First-principles data

H at an interstitial site in NbGeSb (space group P4/nmm) was studied in r2SCAN, where its binding energy for single-H insertion equals -1.20 eV, its volume change on inserting one H atom equals 4.0 Å³ and its total magnetic moment of the cell with one extra H atom relative to the pristine cell equals 0.00 Bohr magnetons.
NiSr15Ge16O48 (space group Imm2) was studied in r2SCANh (remark: the magnetic order is undecided), where its magnetic moment per atom equals 0.0 μ_B/atom.
TiLi2SiO5 (space group P4/nmm) was studied in DD-r2SCANH, where its lowest direct band-to-band transition energy minus band gap in DD-r2SCANH equals 0.34 eV.
cubic Laves phase Ir2Th was studied in r2SCAN, where its magnetic moment per atom equals 0.0 μ_B/atom.
Within r2SCAN, harmonic, C11b PdTi2 is found to have a lowest Γ-point optical phonon frequency (r2SCAN, negative if imaginary) of 152 cm-1, a highest optical phonon frequency at the Gamma point calculated with r2SCAN without LO/TO splitting of 316 cm-1, a lowest phonon frequency at cell-doubling wave vectors from r2SCAN (negative values denote imaginary modes) of 86 cm-1, a largest imaginary phonon frequency (r2SCAN, given as negative, 0 if none) of 0 cm-1, a phonon cutoff frequency from r2SCAN of 316 cm-1 and a mean phonon wavenumber at the r²SCAN level of 187 cm-1.
NbHf4ScSi4 (space group P4/m) was studied in r2SCAN, where its mass density equals 9.04 g cm⁻³, its ΔE vs. competing phases equals 30 meV atom⁻¹, its crystal binding energy relative to isolated atoms equals 6.28 eV per atom and its electronic density of states at the Fermi level N(EF) equals 0.62 per eV per atom.
a Ru8La3B6(011) slab (space group Fmmm) was studied in PBEsol, where its specific surface energy equals 2.1 J/m2.
Within r2SCAN, Os2ZrSc (space group Fm-3m) is found to have a volume per atom of 17 A^3/atom.
Cl at infinite dilution in cubic TaC was studied in r2SCAN, where its enthalpy of solution of Cl substituting for C equals 2.75 eV, its enthalpy of solution of Cl substituting for C at the solubility limit equals 4.51 eV and its misfit volume of substitutional chlorine on the carbon sublattice equals 11.6 Å³.
Within r2SCAN, a CuPd3La4(001) slab (space group Pmm2) is found to have a specific surface energy of 0.7 J/m2.
a NbHf4N4(001) slab (space group I4/m) was studied in RPBE, where its RPBE molecular adsorption energy of N2 equals -1.42 eV.
an Ir3MoTi4(112) slab (space group I4/mmm) was studied in r2SCAN, where its work function Φ equals 3.9 eV.
SnHg12 (space group Im-3) was studied in r2SCAN+rVV10, where its calculated band gap Eg equals 0.0 eV.
Within r2SCAN, a neutral N vacancy in Ti4N5 (space group C2/m) (nitrogen chemical potential at its upper limit) is found to have a formation energy of 2.4 eV.
C at an interstitial site in orthorhombic antiperovskite Ca3SiO (space group Pnma) was studied in r2SCAN, against HSE06's band edges, where its defect acceptor level above the valence band edge equals 0.35 eV and its deepest defect level measured from the nearest band edge equals 0.27 eV.
Rb3CO3F (space group R-3c) was studied in r2SCAN, where its mass density equals 3.72 g cm⁻³, its ΔE vs. competing phases equals 6 meV atom⁻¹ and its crystal binding energy relative to isolated atoms equals 4.53 eV per atom.
Within r2SCAN, Ta3Cr3N (space group Fd-3m) is found to have a volume per atom of 13 A^3/atom.
Within r2SCAN, AlB2-type VB2 (space group P6/mmm) is found to have a magnetic moment per atom of 0.0 μ_B/atom.
Within r2SCAN, the (100) surface of SrCu2O2 (space group I41/amd) is found to have an ionisation energy of 3.8 eV.
Within optB86b-vdW, GaNi2Ba2 (space group R-3m) is found to have a volume per atom of 29 A^3/atom.
Within HSE06, Lu4Ba3O9 (space group R3) is found to have a calculated band gap Eg of 5.0 eV. In the lab, it shows a band gap of 5.64 eV (powder, diffuse reflectance).
ordered Hf0.5Zr0.5O2 (space group P2_1) was studied in r2SCAN, where its formation energy from the elements equals -3.8 eV per atom.
Co2ThGe2 (space group I4/mmm) was studied in r2SCAN, where its formation energy from the elements equals -0.6 eV per atom.
Within r2SCAN, a double perovskite YSr2SbO6(11-1) slab is found to have a specific surface energy of 1.2 J/m2.
Within r2SCAN+rVV10, a neutral Cu vacancy in CuBaTe2 (space group P4/nmm) is found to have a change in total cell magnetization due to one vacancy of 0.00 Bohr magnetons.
Sr2N (space group R-3m) (spin-restricted) was studied in r2SCAN, where its mass density equals 3.52 g cm⁻³, its crystal binding energy relative to isolated atoms equals 3.48 eV per atom and its electronic density of states at the Fermi level N(EF) equals 0.289 per eV per atom. Experiment gives Sr2N (R-3m) a density of 3.547 g/cm³ (X-ray).
BeSnP2 (space group I-42d) was studied in r2SCAN, where its mass density equals 3.96 g cm⁻³, its ΔE vs. competing phases equals 5 meV atom⁻¹ and its crystal binding energy relative to isolated atoms equals 3.75 eV per atom.
Within r2SCAN, Zr12TiSn3O32 (space group I-43m) is found to have a magnetic moment per atom of 0.0 μ_B/atom.
The (010) surface of CuSe2 (space group Pnnm) was studied in RPBE (remark: on (010), next to Se), where its RPBE dissociative adsorption energy of O2 (adjacent fragments) equals -0.23 eV.
Sn2TcLa5 (space group Ibam) (spin-restricted) was studied in r2SCAN+rVV10, where its mass density equals 6.89 g cm⁻³, its crystal binding energy relative to isolated atoms equals 4.91 eV per atom and its electronic density of states at the Fermi level N(EF) equals 0.507 per eV per atom.
Within HSEsol, VSc16Ca7Se32 (space group C2/m) is found to have a calculated band gap Eg of 1.4 eV.
AlGeO3 (space group P-31m) was studied in r2SCAN, where its depth of the in-gap state of the self-trapped hole equals 1.15 eV and its self-trapping energy EST of a hole equals 0.228 eV.